Calculated properties

hexagonal ReIrB (space group P63mc, No. 186) was studied in DFT (r2SCAN), where its cell volume per atom equals 12 Å^3/atom.
hexagonal ScTiNbB6 (space group P6mm, No. 183) was studied in DFT (r2SCAN), where its cell volume per atom equals 9 Å^3/atom.
rhombohedral ScGe2SbTe6 (space group R3, No. 146) was studied in r2SCAN+rVV10, where its cell volume per atom equals 32 Å^3/atom.
hexagonal Rh2Si (space group P-6, No. 174) (spin polarization neglected) was studied in DFT (r2SCAN), where its cell volume per atom equals 13 Å^3/atom.
Within hybrid DFT (HSE06), monoclinic Sr2LuTaS6 (space group P21/c, No. 14) is found to have a cell volume per atom of 23 Å^3/atom.
Within DFT (PBEsol), cubic Ca3AlO (space group Pm-3m, No. 221) is found to have a cell volume per atom of 22 Å^3/atom.
cubic LiTl2MoF6 (space group Fm-3m, No. 225) was studied in r2SCAN+U, where its cell volume per atom equals 15 Å^3/atom.
Within DFT (r2SCAN), tetragonal Na3IrB (space group P4/nmm, No. 129) is found to have a cell volume per atom of 26 Å^3/atom.
tetragonal La2BiHfO4 (space group P4/mmm, No. 123) was studied in DFT (r2SCAN), where its cell volume per atom equals 18 Å^3/atom.
Experimentally, HfTe5 (Cmcm) has a volume of 32.95 Å³/atom (diffraction). orthorhombic HfTe5 (space group Cmcm, No. 63) was studied in rev-vdW-DF2, where its cell volume per atom equals 33 Å^3/atom.
Within hybrid DFT (HSE06), ZrNbO3N (space group P21/c) is found to have a cell volume per atom of 11 Å^3/atom.
Within DFT (r2SCAN), orthorhombic In4S3 (space group Pnnm, No. 58) is found to have a cell volume per atom of 26 Å^3/atom.